When MgZrNi₄ in F-43m is calculated with EAM (force field), the volume is 14 Å³/atom.
We ran SevenNet-0 (machine-learned potential) on NbPt₂ in Immm and found that its volume is 16 Å³/atom. Measurements on NbPt2 (Immm) find a volume of 15.60 Å³/atom (diffraction).